Computed values

## K2IBr (P4/mmm)
revPBE results
directional harmonic mean hole mass ⟨1/mh*⟩⁻¹: 1.178 m₀

## 2H-Se2W, +1.5% shear, axes [1-100] and [0001]
PBE+D3(BJ) results
directional harmonic mean hole mass ⟨1/mh*⟩⁻¹: 0.830 m₀
strain energy: 0.323 meV atom⁻¹
shear stress σs: 0.350 GPa
lab value: Se2W (2H (Bernal-stacked) bilayer, P63/mmc): hole mass = 0.38 m_e (few layers, 2 layers, scanning SET compressibility)

## thortveitite (Sc2Si2O7) (C2/m)
GGA-PBE results
directional harmonic mean hole mass ⟨1/mh*⟩⁻¹: 3.296 m₀

## LaO6Sc2Y (#164), +3.6% shear, axes [11-20] and [0001]
GGA-PBEsol results
remark: doubtful
directional harmonic mean hole mass ⟨1/mh*⟩⁻¹: 1.634 m₀